Simulation summary

Cd3Sc2O6 [R3m] by DFT-PBEsol => ΔHf -2.12 eV/atom
Tb2Ni7Si3 [P6/mmm] by DFT-PBE => ΔHf -0.62 eV/atom
Ti4NbN5 [C2/m] by DFT (LDA) (remark: doubtful: it includes the strain energy of another functional's geometry) => ΔHf -2.03 eV/atom
Sr2ZrRuO6 [P4/mmm] by DFT (LDA) (remark: not the ground state; doubtful: it includes the strain energy of another functional's geometry) => ΔHf -2.97 eV/atom
InGaN2 [P3m1] by MACE-MPA-0 (machine-learned potential) => ΔHf -0.18 eV/atom
NdAuPb [P-3m1] by DFT-PBEsol => ΔHf -0.55 eV/atom
CsTlCl3 [Fm-3m] by DFT-PBE (remark: doubtful: it includes the strain energy of another functional's geometry) => ΔHf -1.37 eV/atom
Cd4Zn2S3Se3 [P-3m1] by RPBE (remark: doubtful: it includes the strain energy of another functional's geometry) => ΔHf -0.44 eV/atom
AgIn2 [I4/mmm] by SevenNet-0 (machine-learned potential) => ΔHf -0.02 eV/atom
SrMgHfTiO6 [Pmmm] by DFT-PBE => ΔHf -2.85 eV/atom
NiAuIn2 [C2/m] by DFT (LDA) (remark: doubtful: it includes the strain energy of another functional's geometry) => ΔHf -0.19 eV/atom
TiCoSi4 [Amm2] by DFT-PBE (remark: doubtful: it includes the strain energy of another functional's geometry) => ΔHf -0.26 eV/atom
Ag2Se [Fm-3m] by DFT-r2SCAN => ΔHf -0.09 eV/atom; vs measured: Ag2Se (P212121): formation enthalpy -42.8 kJ/mol (at 298 K, by solid-state galvanic cell measurements)
CuAlSiSe4 [Aem2] by DFT-PBE => ΔHf -0.43 eV/atom
Ca2MgZnN2I2 [Cmm2] by DFT-PBEsol => ΔHf -0.81 eV/atom
TaZrTi2Si8 [Amm2] by r2SCAN+SOC (remark: doubtful: it includes the strain energy of another functional's geometry) => ΔHf -0.50 eV/atom
ScInN2 [P4/mmm] by DFT-PBEsol => ΔHf -1.13 eV/atom
PtIr3GeSi3 [Pm] by DFT-r2SCAN (remark: doubtful: it includes the strain energy of another functional's geometry) => ΔHf -0.66 eV/atom
Ti3Co3Ge2Si [P-62m] by DFT-PBEsol => ΔHf -0.74 eV/atom
Sr2TiNbO6 [P4/mmm] by DFT-r2SCAN => ΔHf -3.33 eV/atom
SiGeC4P8 [P-43m] by PET-OMAD-S (machine-learned potential) => ΔHf 1.44 eV/atom
Cu2ScGaO4 [P-3m1] by DFT-PBE => ΔHf -1.81 eV/atom
cesium copper tribromide (CsCuBr3) [P6_3/mmc] by DFT-PBEsol => ΔHf -1.03 eV/atom
GaAlSe3 [R-3c] by AM05 (remark: doubtful: it includes the strain energy of another functional's geometry) => ΔHf -0.54 eV/atom